Compound, Space group, Case, experiment, Functional, Calculated bandgap [eV]
calcite-type magnesium carbonate, -, -, -, r²SCAN0, 8.51
wolframite-type magnesium tungstate, "P2/c, No. 13", structure from r2SCAN relaxation, "optical gap = 4.17 eV (at an unstated temperature, by ultraviolet–visible spectroscopy, on a sample made by solid-state reaction)", mTASK, 4.46
copper diphosphide (CuP₂), "P2₁/c, No. 14", -, band gap = 1.55 eV (optical absorption edge at room temperature), HSEsol, 1.48
NaInTe₂, "I4/mcm, No. 140", -, -, HSE06, 1.41